Simulation summary

In3AsP2 (Cc, No. 9)
functional: r²SCAN
energy of formation: -0.4 eV/atom

Ti5Ge3 (P63/mcm, No. 193)
functional: r²SCAN
energy of formation: -0.8 eV/atom
observed: formation enthalpy -558.4 kJ/mol (powder, 298 K, Knudsen effusion mass spectrometry)

Al31Ge16BiS16 (P2, No. 3)
functional: r2SCANh
energy of formation: -0.5 eV/atom

ZrGe4O10 (P-1, No. 2)
functional: HSE
energy of formation: -2.0 eV/atom

Ag2HgSiSe3S (Cm, No. 8)
functional: r²SCAN
energy of formation: -0.3 eV/atom

Ag3BiSe4 (C2/m, No. 12)
functional: r²SCAN
energy of formation: -0.2 eV/atom

Rh16W7TeO48 (Fmmm)
functional: r²SCAN
energy of formation: -1.5 eV/atom

CoZn4 (I4/m, No. 87)
functional: r2SCAN+rVV10
energy of formation: 0.0 eV/atom